{"compound": "Mo-Pt compound Mo3Pt", "space_group": "P2/m, no. 10", "experiment": "Mo3Pt (Pm-3n): volume = 15.50 Å³/atom (diffraction)", "method": "r2SCAN+SOC", "volume [Å³ per atom]": 15.5}
{"compound": "Y2CuZnAs2O2", "space_group": "P-4m2, no. 115", "method": "HSE06", "volume [Å³ per atom]": 16.9}
{"compound": "scandium aluminum nitride (ScAlN2)", "space_group": "I4_1/amd, no. 141", "system": "+0.75% equibiaxial strain in (001)", "method": "optPBE-vdW", "volume [Å³ per atom]": 10.3}
{"compound": "Zr-Ru-Rh compound Zr2RuRh", "space_group": "Fm-3m, no. 225", "method": "SCAN", "volume [Å³ per atom]": 17.3}
{"compound": "BeAg2HfTe3Se", "space_group": "P1", "method": "HSE06", "volume [Å³ per atom]": 28.9}
{"compound": "sodium lead chloride (Na2PbCl4)", "space_group": "Cmmm, no. 65", "method": "r2SCAN", "volume [Å³ per atom]": 27.3}
{"compound": "KRbMg3GeP4", "space_group": "P2, no. 3", "system": "-1.2% [001] uniaxial strain", "method": "r2SCAN", "volume [Å³ per atom]": 25.1}
{"compound": "ZnAl2Se4 (zinc aluminum selenide)", "space_group": "I-42m, no. 121", "experiment": "ZnAl2Se4 (I-4): volume = 23.58 Å³/atom (diffraction)", "method": "PET-MAD-S 1.6+D3(BJ) (machine-learned potential)", "volume [Å³ per atom]": 23.5}
{"compound": "wurtzite beryllium oxide", "system": "P = 6 GPa", "experiment": "BeO (P63mc) at ambient pressure: volume = 6.90 Å³/atom (diffraction)", "method": "PET-OMat-S+D3(BJ) (machine-learned potential)", "volume [Å³ per atom]": 6.7}
{"compound": "Sc-Au-Al compound ScAu4Al", "space_group": "F-43m, no. 216", "method": "r2SCAN", "volume [Å³ per atom]": 18.8}
{"compound": "Mo-Pt-Cu compound Mo2PtCu", "space_group": "Pmm2, no. 25", "method": "r2SCAN", "volume [Å³ per atom]": 14.4}
{"compound": "FeS (iron(II) sulfide)", "space_group": "P4/nmm, no. 129", "system": "-1% [100] uniaxial strain", "experiment": "unstrained FeS (P4/nmm): volume = 16.98 Å³/atom (diffraction)", "method": "LDA", "volume [Å³ per atom]": 14.9}
{"compound": "Cs2Ca2AsBi", "space_group": "P4mm, no. 99", "method": "vdW-DF", "volume [Å³ per atom]": 42.9}
{"compound": "2H-silicon carbide", "space_group": "P6_3mc, no. 186", "system": "+1.5% equibiaxial strain in (11-20)", "experiment": "unstrained SiC (P63mc): volume = 10.34 Å³/atom (diffraction)", "method": "r2SCAN", "volume [Å³ per atom]": 10.6}
{"compound": "AuCu7", "space_group": "Fm-3m", "method": "PBEsol", "volume [Å³ per atom]": 12.1}
{"compound": "TiIrRhIn", "space_group": "I-4m2", "method": "MACE-MPA-0 (machine-learned potential)", "volume [Å³ per atom]": 15.9}